Calculated properties

Formula	Space group	Case	measured	Theory	Volume [Å³ per atom]
rhombohedral ordered LiTa0.5Nb0.5O3	R3	ordered R3 structure with 23% unlike-atom pairs	-	GGA-PBEsol	11.6
tetragonal calcium scandium germanide CaSc2Ge2	P4mm	-	-	GGA-PBEsol	29.4
ZnScAlO4	Imma	-	-	r²SCAN	10.6
hexagonal ordered Ta0.4Nb0.6N	P-6m2	-2.25% isotropic strain within the (0001) plane	-	PET-OMat-S (machine-learned potential)	10.7
hexagonal ordered W0.5Mo0.5Co3	P-6m2	-	-	PET-OMat-S (machine-learned potential)	11.5
cubic calcium bismuth chloride Ca3BiCl3	Pm-3m	-	-	GGA-PBEsol	29.9
palladium	-	-	volume 14.71 Å³/atom (diffraction)	CHGNet 0.3.0 (machine-learned potential)	15.4
Sr2CaTi3O9	P4/mmm	-	-	r²SCAN	11.8
tetragonal cesium palladium iodide Cs2PdI6	I4/mmm	-1% isotropic strain within the (001) plane	-	GGA-PBEsol	38.5
tetragonal copper scandium sulfide CuScS2	I-42d	-	CuScS2 (P3m1): volume 18.40 Å³/atom (diffraction)	PET-OMAD-S (machine-learned potential)	20.2
2H-carborundum	-	-	volume 10.34 Å³/atom (diffraction)	PBE+rVV10L	10.5
rhombohedral gallium scandium oxide GaScO3	R32	-	-	r²SCAN	10.8
tetragonal barium titanium tin oxide Ba2TiSnO6	P4/mmm	+3% isotropic strain within the (110) plane	-	GGA-PBEsol	13.9
tetragonal ordered KCl0.5Br0.5	P4mm	-	-	LDA	25.6
orthorhombic ordered Hf0.5Zr0.5GeO4	Pmm2	at 2 gigapascals	-	PBE+D3(BJ)	10.5
CuFeTaO4	P4322	-	-	PBE+U	12.4